DFT results

* yttrium orthotantalate in P-4m2: optB86b-vdW+U theoretical Eg (direct) 2.789 eV [measured: YTaO4 (C2/c): band gap 5.0 eV (transmittance)]